formula	space group	case	expt.	functional	remark	result
Ca1 Ge7 Ni3	R-3c, rhombohedral	-	-	PBE	-	magnetic moment 0.00 μ_B/atom
CoRh2O4	Fd-3m	+2% biaxial strain in the (001) plane	-	PBEsol	-	mean atomic volume 10.9 Å3/atom
In1 N2 Sc1	C2/m, monoclinic	+4.5% biaxial strain in the (001) plane	-	PBEsol	-	electron band mass 0.15 m_e
BaPbGe2O6	P4/mmm	-	-	MACE-MPA-0 (machine-learned potential)	-	arithmetic mean of the Voigt and Reuss shear moduli 88.34 GPa; E_Hill 223.1 GPa; elastic stiffness coefficient c11 219.1 GPa; elastic stiffness coefficient c12 123.7 GPa; elastic stiffness coefficient c13 123.5 GPa; elastic stiffness coefficient c33 231.7 GPa
Fe1 H1 Se2	Pnnm, orthorhombic	+3% biaxial strain in the (100) plane	-	MACE-MPA-0 (machine-learned potential)	-	elastic strain energy 9.385 meV/atom; mean in-plane normal stress in the tension-positive convention 3.240 GPa
As1 Sc1 Se2 Te1	-	2D slab	-	HSE06	doubtful	electron affinity χ 4.92 eV
Nb1 O5 Ta1	Pmc21, orthorhombic	-4.5% uniaxial strain along [100]	-	HSE06@PBE	-	theoretical Eg^dir 3.814 eV
Al2 Nb1 Ni4 Ti1	P4/mmm, tetragonal	-	-	PBEsol	-	electronic DOS in a window of about ±0.2 eV centered on the Fermi energy 0.859 states/eV per atom
indium gallium zinc oxide	R3m, rhombohedral	+2.4% biaxial strain in the (0001) plane	-	PBEsol	-	lattice strain perpendicular to the (0001) planes -2.345 %
Se4 Ti1 Zr1	I-4m2, tetragonal	-	Se4 Ti1 Zr1 (P2/m): volume = 23.13 Å³/atom (diffraction)	PBEsol	-	mean atomic volume 23.5 Å3/atom
LaFeGe	P-62m	-	-	SevenNet-0 (machine-learned potential)	without LO-TO splitting	highest Γ-point phonon frequency 290 cm-1
γ′-tetranickel nitride	-	-	-	SCAN	doubtful: it includes the strain energy of another functional's geometry	E_f 0.12 eV atom⁻¹
Ag1 W1	Pm-3m, cubic	-	-	PBEsol+SOC	-	electronic DOS in a window of about ±0.2 eV centered on the Fermi energy 1.176 states/eV per atom; average Fermi velocity 3.574 10⁵ m/s
As1 B1 Bi1 P1	R3m, rhombohedral	-	-	PET-OMAD-S (machine-learned potential)	-	elastic stiffness coefficient c11 116.5 GPa; elastic stiffness coefficient c12 24.33 GPa; elastic stiffness coefficient c13 9.43 GPa; elastic stiffness coefficient c33 75.06 GPa; elastic stiffness coefficient c44 -7.95 GPa
Co2 Fe2 Ni1 Pt1	P4mm, tetragonal	-	-	MACE-MPA-0 (machine-learned potential)	-	elastic stiffness coefficient c44 128.5 GPa
C3 Ge5	P-43m, cubic	-	-	BLYP	-	arithmetic mean of the Voigt and Reuss shear moduli 90.09 GPa; E_Hill 207.3 GPa; elastic stiffness coefficient c11 193.5 GPa; elastic stiffness coefficient c12 51.38 GPa; elastic stiffness coefficient c44 105.6 GPa; Poisson's ratio (Voigt–Reuss–Hill average) 0.150
Co2As	P4/nmm	-	Co2As (P-62m): volume = 12.40 Å³/atom (diffraction)	PET-OMat-S (machine-learned potential)	-	mean atomic volume 12.3 Å3/atom
Nb1 O4 Si1	Cmmm, orthorhombic	-	-	SevenNet-l3i5 (machine-learned potential)	-	mean atomic volume 10.0 Å3/atom
Al8 K1 Y1	C2/m, monoclinic	-	-	PET-OMAD-S (machine-learned potential)	-	E_f -0.07 eV atom⁻¹
CuZn3O4	P3m1	-	-	MACE-MPA-0 (machine-learned potential)	-	lowest optical-branch frequency at the BZ center (negative for an imaginary mode) 53.33 cm-1
β-cristobalite silicon(IV) oxide	I-42d, tetragonal	+1% biaxial strain in the (001) plane	unstrained SiO2 (P3121): volume = 12.58 Å³/atom (diffraction)	PBE	-	mean atomic volume 15.9 Å3/atom
Cl1 N1 Na2	P-6m2, hexagonal	-	-	WC	doubtful: it includes the strain energy of another functional's geometry	E_f -0.85 eV atom⁻¹
Ga1 In2 Sb3	Imm2, orthorhombic	+2.4% uniaxial strain along [100]	-	AM05	doubtful	elastic strain energy 3.150 meV/atom
cubic SrSnO3	Pm-3m	-	-	PET-OMat-S (machine-learned potential)	-	lowest optical-branch frequency at the BZ center (negative for an imaginary mode) 55.72 cm-1
wurtzite indium monophosphide	-	-1% biaxial strain in the (0001) plane	InP (P63mc): band gap = 1.42 eV (nanostructure, 300 K, photoluminescence)	HSE03	-	theoretical Eg 1.41 eV
Bi1 P1 Zn3	Pmm2, orthorhombic	+2.4% biaxial strain in the (001) plane, other dimensions held	-	PBEsol	doubtful	elastic strain energy 7.897 meV/atom
molybdenum monophosphide	P-6m2, hexagonal	-0.5% biaxial strain in the (0001) plane	-	PBEsol	-	lattice strain perpendicular to the (0001) planes 0.315 %
Zr2W3N5	R-3m	at 20 GPa	-	PBE	-	electronic DOS in a window of about ±0.2 eV centered on the Fermi energy 0.404 states/eV per atom
BiSbSeTe2	-	sheet	-	HSE06	doubtful	ionisation energy 5.22 eV
Ga4SbAs3	P-43m	-	-	PET-MAD-S 1.6 (machine-learned potential)	-	Vickers hardness predicted by an empirical model 5.758 GPa; isotropic aggregate VP 4.539 km/s; speed of sound (shear waves, polycrystal) 2.672 km/s; Debye temperature from elastic constants 304.4 K
alpha-elemental iron	-	-	a = 2.86 Å (α, bcc, 293 K)	PBEsol	-	average nearest-neighbor distance 2.427 angstrom; lattice parameter a 2.802 angstrom; ⟨dNN⟩ (Fe site, 8-fold coordination) 2.427 angstrom
Re2HgGa	P4/mmm	-	-	r2SCAN	-	electronic DOS in a window of about ±0.2 eV centered on the Fermi energy 0.899 states/eV per atom; average Fermi velocity 4.698 10⁵ m/s